Computed values

MgNb2O6 (space group C2/m) | HSE06 | ΔHf: -2.8 eV/atom [measured: MgNb2O6 (Pbcn): formation enthalpy = -2576 kJ/mol (powder, DSC heat of reaction of MgO with Nb2O5)]
AgCo4ZnZr4 (space group C2/m) | LDA (remark: doubtful: it includes the strain energy of another functional's geometry) | formation energy referenced to the Immm phases of Zr2Co2Ag and Zr2Co2Zn: -6.193 meV/atom
OZn (space group F-43m), +2.4% strain applied along the [001] axis | rSCAN | theoretical lowest direct band-gap energy E_dir: 1.102 eV [measured: unstrained OZn (zinc blende, F-43m): band gap = 3.27 eV]
Cu2SrTe2 (space group I4/mmm), +1.2% strain applied along the [100] axis | PET-MAD-S 1.6+D3(BJ) (machine-learned potential) (remark: without LO-TO splitting) | ω_max(Γ): 149 cm⁻¹
As2CsV (space group Fd-3m) | r²SCAN+D3(BJ)-ATM+SOC | theoretical bandgap energy: 0.0 eV
rhombohedral O3V2, biaxial ε∥ = -1.2%, (10-10) plane | OFR2 | density of states within about 0.2 eV of the Fermi energy: 0.550 states/eV per atom | spin polarisation in the vicinity of the Fermi level: 94.98 % | maximum atom-resolved spin moment: 1.870 μB [measured: unstrained O3V2 (R-3c): ordered moment = 1.2 μB (for V)]
rutile HfO2 (space group P4_2/mnm), biaxial ε∥ = +2%, (001) plane | r²SCAN | strain energy: 11.58 meV/atom | mean biaxial stress (tension positive): 7.566 GPa
As2Ga3N (space group I-4m2), biaxial ε∥ = +0.5%, (001) plane | r²SCAN | average volume per atom: 19 A^3/atom
Cd2Hg2Se5Zn (space group Cm), biaxial ε∥ = -1.5%, (001) plane | AM05 | theoretical bandgap energy: 0.0 eV
AgCu6In (space group P-6m2) | PBEsol | density of states within about 0.2 eV of the Fermi energy: 0.243 states/eV per atom | arithmetic mean of the Voigt and Reuss shear moduli: 46.15 GPa | modulus of elasticity (Hill average): 124.8 GPa | second-order elastic constant C11: 200.4 GPa | second-order elastic constant C12: 123.8 GPa | second-order elastic constant C13: 90.61 GPa
AlGa5N2Sb4 (space group P3m1) | vdW-DF2 (remark: doubtful: it includes the strain energy of another functional's geometry) | ΔHf: 0.2 eV/atom
AlGa3P2Sb2 (space group Amm2), lattice parameters set to Ga3AlP2As2 values | r²SCAN0 | theoretical bandgap energy: 1.8 eV
Ag2AuF6Ga (space group C2/m) | PET-MAD-S 1.6 (machine-learned potential) (remark: without LO-TO splitting) | ω_max(Γ): 548 cm⁻¹
Mg3Se2Te (space group Imm2) | PET-MAD-S 1.6 (machine-learned potential) | average volume per atom: 29 A^3/atom
ordered Mg0.5Zn0.5O (space group P4/mmm), +3% strain applied along the [110] axis | BEEF-vdW | strain energy: 3.823 meV/atom | σ (uniaxial, tension positive): 4.069 GPa
Al2As2Ga3N3 (space group R3m) | HSE06 | density of states within about 0.2 eV of the Fermi energy: 0.083 states/eV per atom
Mg6O7Zn (space group R-3m), external pressure of 8 GPa | HSE06 | theoretical bandgap energy: 5.8 eV
HRhSe2 (space group Pmn2_1) | HSE06+D3(BJ) | conduction-band effective mass: 0.47 m_e
Ag2S2Se2SiZn (space group Pc) | PET-OMat-S+D3(BJ) (machine-learned potential) | S-wave velocity of the polycrystalline material: 1.877 km s⁻¹ | Debye characteristic temperature from elastic data: 224.7 K
Ni3Al2Si (space group P4/mmm) | HSE12 | theoretical bandgap energy: 0.0 eV
NaO2Rh (space group R3m) | r²SCAN | density ρ: 5.939 g/cm3 | average nearest-neighbor distance: 2.141 Å | unit cell dimension a: 3.094 Å | c: 15.97 Å | average O-site bond length (3 nearest neighbors): 2.074 Å
PtTa (space group Pmma), +1% strain applied along the [001] axis | HSE06 (remark: without LO-TO splitting) | ω_max(Γ): 181 cm⁻¹
TiNi2 (space group Fd-3m) | HSEsol (remark: without LO-TO splitting) | ω_max(Γ): 432 cm⁻¹
Al5AsN2P2 (space group I-4m2), external pressure of 6 GPa | r²SCAN | average volume per atom: 15 A^3/atom
B2 RuV (space group Pm-3m) | HSE06 | theoretical bandgap energy: 0.0 eV [measured: band gap = 0 eV (CsCl type, a metal, no gap)]
AlCoPt2 (space group P4/mmm) | HSE12 | average volume per atom: 14 A^3/atom
Bi5SbO8S (space group P1) | PBEsol | S-wave velocity of the polycrystalline material: 1.618 km s⁻¹ | Debye characteristic temperature from elastic data: 201.5 K
LaCuSe2 (space group R-3m) | HSE06 (remark: without LO-TO splitting) | ω_max(Γ): 305 cm⁻¹
AgCu4Pt4Ti (space group Pmmm), biaxial ε∥ = -1.5%, (100) plane | CHGNet 0.3.0 (machine-learned potential) | average volume per atom: 14 A^3/atom
Pb3Zn2Se2Te3 (space group Cm) | r²SCAN | conduction-band effective mass: 0.23 m_e
ordered MoS0.25Te1.75 (space group P3m1), -2% strain applied along the [0001] axis | r²SCAN+rVV10 | strain energy: 1.505 meV/atom | σ (uniaxial, tension positive): -1.036 GPa
ordered Cd0.5Mg0.5S (space group Pmn2_1) | r²SCAN+D3(BJ) (remark: without LO-TO splitting) | ω_max(Γ): 360 cm⁻¹